{"formula": "Ti3Ir2PdAl3", "sg": "P-62m, hexagonal", "xc": "BLYP", "energy of formation [eV/atom]": -0.9}
{"formula": "BeZn4S4Te", "sg": "R3m, rhombohedral", "xc": "DFT (PBEsol)", "lowest optical phonon at the zone centre (negative if imaginary) [cm⁻¹]": 36.17}
{"formula": "MgHf3O4", "sg": "Pm-3m, cubic", "xc": "DFT (r2SCAN)", "volume [Å³/atom]": 12}
{"formula": "Na2CdF6", "sg": "Fm-3m, cubic", "xc": "DFT (PBEsol)", "energy of formation [eV/atom]": -1.7}
{"formula": "Sr2CN2ClBr", "sg": "Cm, monoclinic", "xc": "DFT (PBEsol)", "shear modulus (Hill average) [GPa]": 16.55, "Young's modulus (Hill average) [GPa]": 44.08, "Poisson's ratio (Hill average)": 0.331, "longitudinal speed of sound in a polycrystal [km/s]": 4.242, "transverse speed of sound in a polycrystal [km/s]": 2.130}
{"formula": "BaNb2O6", "sg": "C2/m, monoclinic", "xc": "hybrid DFT (HSE06)", "volume [Å³/atom]": 16, "expt.": "BaNb2O6 (P21/c): volume 13.86 Å³/atom (diffraction)"}
{"formula": "Rb4HClBr2", "sg": "P2/m, monoclinic", "case": "-2% uniaxial strain along [001]", "xc": "DFT (r2SCAN)", "energy relative to the unstrained cell [meV/atom]": 0.682, "uniaxial stress, positive in tension [GPa]": -0.288}
{"formula": "WGe2", "sg": "I4/mmm, tetragonal", "case": "+1.5% uniaxial strain along [100], other dimensions held", "xc": "PET-OMAD-S (machine-learned potential)", "energy relative to the unstrained cell [meV/atom]": 3.473, "uniaxial stress, positive in tension [GPa]": 4.866}
{"formula": "MgZnSSe", "sg": "P-4m2", "xc": "N12", "static permittivity": 8}
{"formula": "Au2SbAsS4", "sg": "P1", "xc": "DFT (PBEsol)", "bulk modulus [GPa]": 22}
{"formula": "InGa5ScSb7", "sg": "R3m, rhombohedral", "xc": "DFT (r2SCAN)", "volume [Å³/atom]": 31}
{"formula": "LaSeO3Cl", "sg": "P21/m, monoclinic", "xc": "DFT-LDA", "lowest optical phonon at the zone centre (negative if imaginary) [cm⁻¹]": 25.04}
{"formula": "PbGeSi", "sg": "C2/m, monoclinic", "xc": "DFT (r2SCAN)", "volume [Å³/atom]": 27}
{"formula": "Ca2HgO2Cl2", "sg": "C2/m, monoclinic", "xc": "DFT (PBEsol)", "transverse speed of sound in a polycrystal [km/s]": 2.084, "elastic Debye temperature [K]": 255.1}
{"formula": "VRh", "sg": "Pm-3m, cubic", "case": "on the lattice of VCo", "xc": "BLYP", "calculated band gap [eV]": 0.0}
{"formula": "Li2InGaSe4", "sg": "I-4, tetragonal", "xc": "r²SCAN+D3(BJ)", "energy of formation [eV/atom]": -1.1}
{"formula": "FrCs2ScF6", "sg": "I4/m, tetragonal", "xc": "r²SCAN+SOC", "energy of formation [eV/atom]": -3.5}
{"formula": "Ag4SiGeSeS5", "sg": "Cm, monoclinic", "xc": "SevenNet-l3i5 (machine-learned potential)", "bulk modulus [GPa]": 49}
{"formula": "TiMoAgAl", "sg": "Pmmm, orthorhombic", "xc": "DFT (r2SCAN)", "density of states within about 0.2 eV of the Fermi level [states/eV per atom]": 0.498, "mean Fermi velocity [10⁵ m/s]": 3.362, "Drude plasma energy (mean over directions) [eV]": 3.628, "resistivity times mean free path, ρλ (mean over directions) [10⁻¹⁶ Ω m²]": 17.99}
{"formula": "W2TiC2Si", "sg": "Cm, monoclinic", "xc": "DFT (PBEsol)", "density [g/cm³]": 10.82, "mean distance to the nearest neighbour [Å]": 2.183, "lattice constant a [Å]": 7.537, "lattice constant b [Å]": 2.864, "lattice constant c [Å]": 6.653, "β of the conventional cell [°]": 90.21}
{"formula": "RbTl3Si2Se6", "sg": "P1, triclinic", "xc": "DFT (r2SCAN)", "volume [Å³/atom]": 31}
{"formula": "Hf4CN3", "sg": "Cmmm, orthorhombic", "xc": "PET-OMAD-S (machine-learned potential)", "shear modulus (Hill average) [GPa]": 167.1, "Young's modulus (Hill average) [GPa]": 412.3, "Poisson's ratio (Hill average)": 0.234, "longitudinal speed of sound in a polycrystal [km/s]": 5.910, "transverse speed of sound in a polycrystal [km/s]": 3.484, "elastic Debye temperature [K]": 508.1}
{"formula": "Au3AgCu2", "sg": "P4/mmm", "case": "on the lattice of Pd3AgCu2", "xc": "r²SCAN+SOC", "calculated band gap [eV]": 0.0}
{"formula": "TiSi2-type TiGe2", "case": "+1% biaxial strain in the (001) plane", "xc": "HSE03", "remark": "without LO-TO splitting", "top optical phonon [cm-1]": 317}
{"formula": "SrPb4SeS4", "sg": "Imm2, orthorhombic", "xc": "hybrid DFT (HSE06)", "energy of formation [eV/atom]": -0.9}
{"formula": "FrLi3S2", "sg": "P-3m1, trigonal", "xc": "PET-MAD-S 1.6 (machine-learned potential)", "energy of formation [eV/atom]": -1.1}
{"formula": "Ca3Ga2Sb4", "sg": "C2/c", "xc": "MACE-MPA-0 (machine-learned potential)", "energy of formation [eV/atom]": -0.6}
{"formula": "ZrCo4Cu", "sg": "F-43m, cubic", "xc": "SevenNet-l3i5 (machine-learned potential)", "volume [Å³/atom]": 13}
{"formula": "CsRb3Pd2H8", "sg": "P-4", "xc": "DFT (PBEsol)", "bulk modulus [GPa]": 14}
{"formula": "orthorhombic Cu2GeSe3", "sg": "Imm2", "case": "+0.5% biaxial strain in the (001) plane", "xc": "PET-MAD-S 1.6 (machine-learned potential)", "volume [Å³/atom]": 22, "expt.": "unstrained Cu2GeSe3 (Cc): volume 21.48 Å³/atom (293 K, diffraction)"}
{"formula": "AlTeSe", "sg": "P1, triclinic", "xc": "DFT (PBEsol)", "density [g/cm³]": 5.354, "mean distance to the nearest neighbour [Å]": 2.563, "lattice constant a [Å]": 3.774, "lattice constant b [Å]": 5.543, "lattice constant c [Å]": 7.242, "mean distance from the Al site to its 8 nearest neighbours [Å]": 2.948}
{"formula": "NbIrPb", "sg": "F-43m, cubic", "xc": "PET-MAD-S 1.6 (machine-learned potential)", "energy of formation [eV/atom]": -0.3}